DFT results

With r²SCAN, we obtain for Sr$_2$HfGeO$_6$ (Fm$\bar{3}$m) (using the Sr$_2$HfSnO$_6$ cell parameters) (remark: doubtful) a harmonic average of the effective mass of holes over crystal directions of 1.270 m_0.
Calculations on InScO$_3$ (C2/m) (using the InGaO$_3$ cell parameters) with PBEsol yield a harmonic average of the effective mass of holes over crystal directions of 2.156 m_0.
Calculations on BaHf2O6Sr (P4/mmm, no. 123) with GLLB-SC (remark: doubtful) yield a harmonic average of the effective mass of holes over crystal directions of 1.495 m_0.
With PBEsol, we obtain for Sr$_2$TiPbO$_6$ (P4/mmm) (remark: doubtful) a harmonic average of the effective mass of holes over crystal directions of 0.578 m_0.
Calculations on MgSnTa2O8 (Amm2) with PBE yield a harmonic average of the effective mass of holes over crystal directions of 1.528 m_0.
With r2SCAN+rVV10, we obtain for ScPbSbBr$_2$ (P$\bar{6}$m2) (remark: doubtful) a harmonic average of the effective mass of holes over crystal directions of 2.013 m_0.
Calculations on In2GeSiO7 (Cm) (+3.6% biaxial strain in the (001) plane) with PBE (remark: doubtful) yield a harmonic average of the effective mass of holes over crystal directions of 6.438 m_0.
Calculations on CsKH$_6$SnO$_6$ (R3) (+2% isotropic strain within the (0001) plane) with r²SCAN (remark: doubtful) yield a harmonic average of the effective mass of holes over crystal directions of 3.783 m_0.
Calculations on MgCdZnSe$_3$ (P3m1) with PBEsol yield a harmonic average of the effective mass of holes over crystal directions of 0.280 m_0, a Hill shear modulus of 17.89 GPa, a polycrystalline Young's modulus (Hill) of 48.30 GPa, a c$_{11}$ of 81.94 GPa and a c$_{12}$ of 40.74 GPa.
Calculations on GeSi5N8 (Pm) with PBEsol yield a harmonic average of the effective mass of holes over crystal directions of 1.070 m_0.
Calculations on InGaAlP$_3$ (P3m1) (+2% isotropic strain within the (0001) plane) with PBE yield a harmonic average of the effective mass of holes over crystal directions of 0.228 m_0.
Calculations on MgCdZn$_2$S$_4$ (P3m1) (+1.5% axial strain along [11$\bar{2}$0] at fixed cross-section) with PBE+D3(BJ)+U yield a harmonic average of the effective mass of holes over crystal directions of 0.606 m_0, a total energy per atom referenced to zero strain of 1.330 meV/atom and a σ$_{uniaxial}$ (tensile > 0) of 1.408 GPa.
Calculations on Ba$_2$HfPbO$_6$ (Cmmm) (using the Sr$_2$HfPbO$_6$ cell parameters) with LDA (remark: doubtful) yield a harmonic average of the effective mass of holes over crystal directions of 0.554 m_0.
With revPBE+D3, we obtain for ZnSnO$_2$ (P4/nmm) a harmonic average of the effective mass of holes over crystal directions of 0.686 m_0.
With r2SCAN+rVV10, we obtain for In$_3$Ga$_4$AlP$_8$ (Pm) a harmonic average of the effective mass of holes over crystal directions of 0.233 m_0.
With r²SCAN, we obtain for NaLaZr2O6 (Fm-3m) (remark: doubtful) a harmonic average of the effective mass of holes over crystal directions of 1.474 m_0.
With r²SCAN, we obtain for 3R-CuAlO$_2$ (remark: doubtful) a harmonic average of the effective mass of holes over crystal directions of 1.942 m_0. In the lab, it shows a hole mass of 0.9 m_e (delafossite 3R, single crystal, in the basal plane, 300 K, ARPES).
With PBE, we obtain for CaSnSe$_2$ (R$\bar{3}$m) (+1.5% isotropic strain within the (11$\bar{2}$0) plane) a harmonic average of the effective mass of holes over crystal directions of 0.281 m_0, a total energy per atom referenced to zero strain of 3.400 meV/atom and an avg. in-plane stress (+ = tension) of 1.323 GPa.
Calculations on InAlO$_3$ (R32) with mBJ (remark: doubtful) yield a harmonic average of the effective mass of holes over crystal directions of 1.473 m_0.
Calculations on BiSbS3 (C2/m) with TPSS yield a harmonic average of the effective mass of holes over crystal directions of 1.835 m_0.
With mBJ, we obtain for SrAl$_2$HfO$_6$ (R32) (pressurized to 8 GPa) (remark: doubtful) a harmonic average of the effective mass of holes over crystal directions of 1.883 m_0.
With PBE, we obtain for HfMoO$_5$ (Pmn2$_1$) (+1.2% [010] uniaxial strain) (remark: doubtful) a harmonic average of the effective mass of holes over crystal directions of 1.667 m_0.
Calculations on ZnSiO$_3$ (C2/m) (-0.75% [010] uniaxial strain) with AM05 (remark: doubtful) yield a harmonic average of the effective mass of holes over crystal directions of 1.206 m_0.
Calculations on GaScNAs (P3m1) with r²SCAN yield a harmonic average of the effective mass of holes over crystal directions of 0.233 m_0.
Calculations on Sn$_2$GeSiO$_6$ (R3) with PBE yield a harmonic average of the effective mass of holes over crystal directions of 0.496 m_0.
With r2SCAN+rVV10, we obtain for ordered Si$_{1.5}$Ge$_{1.5}$N$_4$ (Cc) ([001], [010] shear strain component = +5.4%) (remark: doubtful) a harmonic average of the effective mass of holes over crystal directions of 1.493 m_0.
With LDA, we obtain for ordered Sc$_{0.5}$Ga$_{0.5}$N (Cm) (-0.75% isotropic strain within the (001) plane) a harmonic average of the effective mass of holes over crystal directions of 0.524 m_0, a total energy per atom referenced to zero strain of 1.232 meV/atom and an avg. in-plane stress (+ = tension) of -2.052 GPa.
Calculations on CdZnSnGeO$_6$ (R3) ([0001], [1$\bar{1}$00] shear strain component = +5.4%) with PBEsol (remark: doubtful) yield a harmonic average of the effective mass of holes over crystal directions of 2.391 m_0.
With PBE, we obtain for YTaO$_4$ (P$\bar{4}$m2) a harmonic average of the effective mass of holes over crystal directions of 1.336 m_0.
With PBE, we obtain for A-type Y$_2$O$_3$ (P$\bar{3}$m1) (pressurized to 10 GPa) a harmonic average of the effective mass of holes over crystal directions of 0.876 m_0.
Calculations on Be3CS (P3m1) with PBE+D2 (remark: doubtful) yield a harmonic average of the effective mass of holes over crystal directions of 0.700 m_0.
With PBEsol, we obtain for TiSi2O6 (C2) (+1% biaxial strain in the (100) plane) a harmonic average of the effective mass of holes over crystal directions of 2.611 m_0.